Calculated properties

Compound & Symmetry & System & Functional & Remark & Result & measured \\
\hline
PNO$_2$F$_6$ & Cmmm & - & SevenNet-0+D3(BJ) (machine-learned potential) & - & G$_H$ 10.65 GPa; VRH-averaged elastic modulus E 28.06 GPa; polycrystalline Poisson's ratio ν (Hill average) 0.317 & - \\
TiAl$_4$ & R-3m & - & MS1 & - & cell volume per atom 16.6 Å3/atom & - \\
YBi3S4Se2 & Pm & - & PET-OMAD-S+D3(BJ) (machine-learned potential) & - & formation energy -0.84 eV/atom & - \\
Al3AsSb2 & P3m1 & -2.4% biaxial strain in the (0001) plane & MS0 & - & cell volume per atom 26.5 Å3/atom & - \\
rutile SnO$_2$ & - & +1.6% axial strain in the [110] direction & DFT (PBEsol) & - & cell volume per atom 12.3 Å3/atom & unstrained SnO2 (P42/mnm): volume = 11.92 Å³/atom (diffraction) \\
PbSnS$_2$ & Amm2 & - & rev-vdW-DF2 & - & formation energy -0.63 eV/atom & - \\
ordered NdNiGe$_{0.5}$Si$_{0.5}$ & P-6m2 & - & DFT (r2SCAN) & - & cell volume per atom 19.8 Å3/atom & - \\
MgAgAs-type TiPtGe & - & at 5 GPa & DFT (r2SCAN) & - & computed E$_g$ (direct) 2.049 eV & - \\
CsRbLi2SnSe4 & P2 & - & optB86b-vdW & doubtful: it includes the strain energy of another functional's geometry & formation energy -1.06 eV/atom & - \\
ordered CaCu$_2$Se$_{0.5}$S$_{1.5}$ & Cm & - & DFT (PBEsol) & - & aggregate compressional wave velocity V$_P$ 5.066 km s⁻¹; polycrystalline transverse sound velocity 2.565 km s⁻¹; Θ$_D$ (elastic) 332.3 K & - \\
ordered Mg$_{0.25}$Hg$_{0.75}$S$_{0.5}$Se$_{0.5}$ & Fmm2 & - & mTASK & - & computed E$_g$ (direct) 1.308 eV & - \\
InAl$_2$P$_2$As & Imm2 & - & PET-OMAD-S (machine-learned potential) & - & Θ$_D$ (elastic) 359.6 K & - \\
Ta$_2$O$_5$ & Cmmm & - & DFT (PBEsol) & without LO-TO splitting & maximum zone-center phonon frequency (no LO-TO splitting) 855 cm^-1 & - \\
InGaAlSb$_3$ & Pmm2 & - & DFT (r2SCAN) & - & ρ 5.140 g/cm3; average nearest-neighbor distance 2.694 angstrom; a-axis lattice constant 4.445 angstrom; lattice constant b 13.35 angstrom; c 6.281 angstrom; average distance from the Sb site to its 4 nearest neighbors 2.724 angstrom & - \\
MgAg2SiS4 & P-42m & - & DFT (r2SCAN) & - & formation energy -0.76 eV/atom & - \\
LaIn$_2$BiTe$_2$S$_2$ & P2/m & - & DFT (r2SCAN) & - & max. Γ phonon freq. (computed cell) 216.8 cm^-1 & - \\
CaRhAs & P-6m2 & - & DFT (r2SCAN) & - & basal-plane resistivity scaling figure of merit (ρ$_{0λ}$) 7.827 10⁻¹⁶ Ω m²; out-of-plane (c-axis) ρλ product 25.50 10⁻¹⁶ Ω m² & - \\
γ-InSe & - & -3% axial strain in the [1-100] direction & DFT (LDA) & - & energy relative to the unstrained structure 4.701 meV atom⁻¹; σ (uniaxial, tension positive) -1.773 GPa & - \\
Mo$_3$Ni & Pm-3n & - & PET-OMat-S (machine-learned potential) & - & cell volume per atom 14.5 Å3/atom & - \\
CdHgZnS3 & P3m1 & - & DFT (PBEsol) & - & harmonic mean of the directional hole effective masses 0.176 m0; G$_H$ 19.83 GPa; VRH-averaged elastic modulus E 53.97 GPa; elastic constant C$_{11}$ 92.22 GPa; elastic constant C$_{12}$ 47.43 GPa & - \\
Cs$_2$SrI$_3$Cl & Immm & - & r2SCAN+D4 & - & effective mass of electrons 0.36 m0 & - \\
ordered AlAs$_{0.625}$Sb$_{0.375}$ & R3m & - & DFT (r2SCAN) & without LO-TO splitting & maximum zone-center phonon frequency (no LO-TO splitting) 380 cm^-1 & - \\
Mg2SiO4 & P-3m1 & +1% biaxial strain in the (0001) plane & DFT (PBEsol) & - & lowest optical-branch frequency at the BZ center (negative for an imaginary mode) 149.1 cm^-1; orientation-averaged phonon thermal conductivity at room temperature 6.733 W/(m·K); phonon thermal conductivity perpendicular to the c-axis at room temperature 4.456 W/(m·K); κ$_L$ along the c axis at room temperature 11.29 W/(m·K); isotopically pure lattice thermal conductivity κ$_{pure}$ at room temperature, averaged over x, y and z 6.838 W/(m·K) & unstrained Mg2SiO4 (forsterite, Pnma): thermal conductivity = 3.336 W/(m K) (ceramic), thermal conductivity = 5.12 W/(m K) (average over directions), thermal conductivity = 3.3 W/(m K) (ceramic) \\
IrAgCu$_2$ & Pmm2 & - & DFT (LDA) & - & DOS within ~0.2 eV of E$_F$ 0.755 states/eV per atom; mean Fermi velocity ⟨v$_F$⟩ 3.486 10⁵ m/s; ħω_p (directional average) 5.322 eV; ⟨ρλ⟩ (orientational average) 8.788 10⁻¹⁶ Ω m² & - \\
LaZr$_2$Ga$_2$ & Fmmm & - & DFT (r2SCAN) & - & cell volume per atom 23.7 Å3/atom & - \\
HfWPt$_4$ & Pmmm & - & hybrid DFT (HSE06) & - & lowest optical-branch frequency at the BZ center (negative for an imaginary mode) 76.81 cm^-1 & - \\
TiNi$_2$Si$_2$ & I4/mmm & at 10 GPa & hybrid DFT (HSE06) & - & lowest optical-branch frequency at the BZ center (negative for an imaginary mode) 160.3 cm^-1 & - \\
BaAg$_2$ & P6/mmm & - & r2SCAN+rVV10+SOC & - & DOS within ~0.4 eV of E$_F$ 0.425 states/eV per atom & - \\
Ag$_2$CdSiSSe$_3$ & Cm & - & HSE12 & without LO-TO splitting & maximum zone-center phonon frequency (no LO-TO splitting) 487 cm^-1 & - \\
W$_3$Te$_5$S & Cm & - & PBE0-1/3 & - & computed E$_g$ (direct) 2.503 eV & - \\
ordered TiSSe$_{0.5}$Te$_{0.5}$ & P3m1 & constrained to the Zr$_2$S$_2$SeTe lattice & r2SCAN+rVV10 & without LO-TO splitting & maximum zone-center phonon frequency (no LO-TO splitting) 295 cm^-1 & - \\
hexagonal CsMgCl$_3$ & P6$_3$/mmc & - & PET-OMat-S (machine-learned potential) & - & lowest optical-branch frequency at the BZ center (negative for an imaginary mode) 25.77 cm^-1 & - \\